* MgZnSi$_{2}$O$_{6}$ (R3, No. 146): SevenNet-l3i5 (machine-learned potential) compression modulus 186 GPa
* ScSbSe$_{3}$ (Pnma, No. 62): PBE+D3(BJ) crystal density 5.772 g/cc, mean nearest-neighbor separation 2.687 Å, a-axis length 11.00 Å, b 3.943 Å, c lattice constant 10.70 Å, mean distance between the scandium site and the 6 closest atoms 2.767 Å
* Ti$_{3}$C$_{2}$F (P$\bar{4}$m2, No. 115): GGA-PBE near-Fermi-level density of states (DOS, window half-width ≈ 0.2 eV) 0.832 states/eV per atom
* CrNb3S6 (P6322), +1.5% biaxial strain in the (10-10) plane: GGA-PBE net spin moment 0.30 μ_B/atom [observed: unstrained CrNb3S6 (sqrt3 x sqrt3 Cr-intercalated 2H-NbS2, P6322): saturation moment per atom 0.268 μB (single crystal, 2 K, M(H) magnetometry)]